Computed values

Within DFT (PBEsol), trigonal ScGaAl2N4 [P3m1, no. 156] (ordered P3m1 structure with 40% unlike-atom pairs) is found to have a volume per atom of 12 Å3/atom.

Hf3ZrO8 [P-42m] (+1.6% biaxial strain in the (001) plane) was studied in CHGNet 0.3.0 (machine-learned potential), where its volume per atom equals 12 Å3/atom.

Within r2SCAN meta-GGA, cubic YHg [Pm-3m, no. 221] is found to have a volume per atom of 25 Å3/atom. When it is measured, the volume is 24.96 Å³/atom (diffraction).

monoclinic InGaPSb [Pm, no. 6] (uniaxial [100] strain of -1.5%) was studied in PET-OMAD-S (machine-learned potential), where its volume per atom equals 27 Å3/atom.

Within r2SCAN meta-GGA, orthorhombic chromium(III) vanadate [Cmcm, no. 63] (remark: not the ground state) is found to have a volume per atom of 12 Å3/atom. In experiments on it, the volume is 11.38 Å³/atom (diffraction).

rhombohedral ordered PbS0.5Se0.5 [R-3m, no. 166] was studied in PET-OMat-S (machine-learned potential), where its volume per atom equals 29 Å3/atom.

Within DFT (PBE), orthorhombic AlIn3Sb2Bi2 [Fmm2, no. 42] (uniaxial [010] strain of +2%) is found to have a volume per atom of 30 Å3/atom.

monoclinic ordered GeS0.25Se0.75 [Pm, no. 6] (at a pressure of 4 GPa) was studied in rev-vdW-DF2, where its volume per atom equals 21 Å3/atom.